First-principles data

Al2CS (space group P-4m2) / DFT (PBEsol) / electron effective mass m* 0.26 m0
InAlSb2 (space group P-4m2), +0.8% biaxial strain in the (001) plane / HSE06 hybrid DFT / theoretical Eg^dir 1.119 eV / strain energy 0.972 meV atom⁻¹ / average in-plane stress (tensile positive) 0.602 GPa
Bi2OS2 (space group P4/nmm), -3% biaxial strain in the (110) plane / HLE17 / theoretical VBM–CBM gap 1.22 eV [measured: Bi2OS2 (P4/nmm): optical gap = 0.99 eV (from a Tauc plot that assumes a direct transition, at an unstated temperature, by diffuse reflectance, on a powder)]
TaSTe (space group F-43m) / HSE06 hybrid DFT / theoretical VBM–CBM gap 0.00 eV
Sc2ZrN (space group Immm) / AM05 / DOS within ~0.2 eV of EF 0.883 states/eV per atom / mean carrier speed at the Fermi energy 2.789 10⁵ m/s
Ti3WIn2 (space group P4/mmm) / DFT (PBEsol) / ρ × λ parallel to the c axis 27.34 10⁻¹⁶ Ω m² / ν (Hill average) 0.300 / polycrystalline longitudinal sound velocity 4.883 km s⁻¹ / S-wave velocity of the polycrystalline material 2.611 km s⁻¹ / Debye temperature derived from elastic moduli 334.2 K
AgIn2AsSe2 (space group I-4m2) / r2SCAN meta-GGA (remark: doubtful: the gap is so narrow that the bands may be crossed or inverted) / theoretical VBM–CBM gap 0.06 eV
MgCu2SiTe3Se (space group Cm) / SevenNet-0 (machine-learned potential) / G_VRH 13.07 GPa / E_Hill 35.91 GPa / ν (Hill average) 0.374 / polycrystalline longitudinal sound velocity 3.619 km s⁻¹ / S-wave velocity of the polycrystalline material 1.623 km s⁻¹ / Debye temperature derived from elastic moduli 182.1 K
MgCN2 (space group R-3m), -0.8% uniaxial strain along [11-20] / PET-MAD-S 1.6 (machine-learned potential) / strain energy 0.282 meV atom⁻¹ / uniaxial tensile stress (negative in compression) -1.047 GPa
AuO2F6 (space group P-1) / rVV10 (remark: without LO-TO splitting) / highest phonon wavenumber at q = 0 (without LO–TO splitting) 1653 1/cm
TaIn2F8 (space group C2/m) / r²SCAN+rVV10 / volume per atom 15.6 Å3/atom
Li3InAl2Se6 (space group I-4) / DFT (PBEsol) / lowest ω_opt(Γ) (< 0 if imaginary) 42.43 1/cm / ε∞ (isotropic average) 5.446 / directionally averaged long-wavelength refractive index 2.334 / double refraction (ne − no) 0.066